Q: What does PBEsol give for a sheet of Sn3S4Se2 (-0.75% uniaxial strain in its plane, at right angles to a shortest lattice vector)?
A: The transverse strain in the plane is 0.186 %.

Task: estimate the rSCAN result for In$_2$AlGaAs$_4$ (Pm).
Answer: theoretical band gap 0.4 eV

Q: What does LDA give for BN (Fmm2) (+2% uniaxial strain along [010], other dimensions held)?
A: The theoretical smallest direct gap is 4.365 eV.
In experiments on BN (hexagonal (layered), P63/mmc), the smallest direct gap is 6.42 eV (film, 300 K, photocurrent excitation spectroscopy).

Task: estimate the PBEsol result for L12 Fe$_3$Ge.
Answer: lattice constant a 3.597 Å, density 8.568 g/cm³ and mean distance to the nearest neighbour 2.544 Å
Measurements on it find a = 3.66 Å (cubic L1_2 (ε1)).

Q: What does PBEsol give for CsCl-type ZnPd?
A: The density of states within about 0.2 eV of the Fermi level is 0.421 states/eV per atom and the mean Fermi velocity is 6.627 10⁵ m/s.

Task: estimate the r2SCAN result for Cd3HgS4 (P3m1).
Answer: lowest optical phonon at the zone centre (negative if imaginary) 24.43 cm⁻¹

Q: What does rev-vdW-DF2 give for InAl$_3$B$_2$N$_6$ (Cm)?
A: The density is 3.546 g/cm³, the mean distance to the nearest neighbour is 1.669 Å, the lattice constant a is 14.53 Å, the lattice constant b is 2.803 Å, the lattice constant c is 7.987 Å and the β of the conventional cell is 119.8 °.

Q: What does PBE0@PBE give for MgO (under 1.5 GPa pressure)?
A: The theoretical band gap is 7.4 eV.
Measurements on MgO (Fm-3m) at ambient pressure find a band gap of 7.83 eV.

Q: What does PBEsol give for Cu$_6$FeGeS$_8$ (F$\bar{4}$3m) ((001)-plane biaxial strain: -2.4%, cell clamped out of plane) (remark: doubtful)?
A: The energy relative to the unstrained cell is 13.14 meV/atom.

Task: estimate the PBE result for a two-dimensional crystal of MoTeSe (remark: doubtful).
Answer: electron affinity 4.7 eV

Task: estimate the PBE result for CuInGaO$_4$ (Imma).
Answer: density of states within about 0.4 eV of the Fermi level 0.455 states/eV per atom, spin polarisation near the Fermi level -73.94 % and largest spin moment on one atom 0.595 μB

Task: estimate the PBE+D3(BJ) result for Al4TeSeS2 (P3m1).
Answer: bulk modulus 31 GPa

Task: estimate the LDA result for W$_3$MoS$_2$Se$_6$ (P3m1) ([1$\bar{1}$00] axis strained uniaxially by -3%).
Answer: theoretical smallest direct gap 1.165 eV

Task: estimate the PBE+D3(BJ) result for Pb$_3$Si$_3$N$_8$ (R3).
Answer: theoretical band gap 0.3 eV

Q: What does HSE06 give for SrPbSnTiO$_6$ (I$\bar{4}$) ((100)-plane biaxial strain: +1.5%, cell clamped out of plane)?
A: The theoretical band gap is 4.1 eV.

Task: estimate the revPBE result for t-HfO$_2$.
Answer: theoretical smallest direct gap 4.803 eV
Measurements on HfO2 (phase not stated) find a smallest direct gap of 5.9 eV.

Q: What does r2SCAN give for VGeSi (Fdd2)?
A: The longest distance from Ge to its first shell of neighbours is 2.800 Å.

Task: estimate the LDA result for B$_2$NSb (C2/m) (remark: doubtful: the cells may differ in a second way, such as a distortion that only some of them made, so their differences needn't come from the stated change).
Answer: density of states within about 0.2 eV of the Fermi level 0.080 states/eV per atom

Q: What does mBJ give for Li3Bi (P63/mmc) (+2.4% uniaxial strain along [11-20])?
A: The theoretical band gap is 1.1 eV.
Experiment gives unstrained Li3Bi (Fm-3m) a band gap of 0.7 eV (thermal gap).

Task: estimate the PET-OMat-S+D3(BJ) (machine-learned potential) result for In3Ga2AlN6 (P3m1).
Answer: volume 13 Å³/atom

Q: What does r2SCAN give for K$_2$CrTa$_5$O$_{15}$ (Cmmm)?
A: The net magnetic moment is 0.1 μB/atom.

Q: What does PBE give for Cr$_2$OSe (R$\bar{3}$m)?
A: The theoretical band gap is 0.0 eV.

Task: estimate the PBEsol result for MnFe$_2$Pd$_3$Ni$_6$ (Pm) ([001] axis strained by +1.5%, remaining dimensions unchanged).
Answer: theoretical band gap 0.0 eV

Q: What does PBEsol give for PbSiGe$_2$ (Pmm2) (strained +4.5% in shear between [100] and [001])?
A: The density of states within about 0.2 eV of the Fermi level is 0.094 states/eV per atom, the energy relative to the unstrained cell is 6.473 meV/atom and the shear stress is 1.750 GPa.

Task: estimate the PBE result for Mo$_3$NiC$_3$ (Cmcm).
Answer: lattice constant a 2.881 Å, lattice constant b 9.747 Å and lattice constant c 10.41 Å

Q: What does PBEsol give for LaAlO3 (Imma) (at 4 GPa)?
A: The volume is 11 Å³/atom.
As measured, LaAlO3 (Pm-3m) at ambient pressure has a volume of 11.08 Å³/atom (diffraction).

Task: estimate the WC result for VO$_2$ (Fm$\bar{3}$m) (under 6 GPa pressure).
Answer: density of states within about 0.2 eV of the Fermi level 0.638 states/eV per atom, mean Fermi velocity 1.489 10⁵ m/s, spin polarisation near the Fermi level 100 % and largest spin moment on one atom 1.078 μB

Task: estimate the PBE result for a two-dimensional crystal of GaTeCl.
Answer: electron affinity 4.4 eV

Q: What does r2SCAN give for LiVS$_2$ (C2/m)?
A: The net magnetic moment is 0.0 μB/atom.

Task: estimate the LDA result for a two-dimensional crystal of GeS.
Answer: mean electron effective mass 0.17 m_e

Q: What does CHGNet 0.3.0 (machine-learned potential) give for Mo$_2$N (I4$_1$/amd)?
A: The volume is 12 Å³/atom.
As measured, Mo2N (I41/amd) has a volume of 11.76 Å³/atom (diffraction).

Task: estimate the SevenNet-0 (machine-learned potential) result for ZnSn$_3$Te$_4$ (Pm$\bar{3}$m).
Answer: formation energy -0.3 eV/atom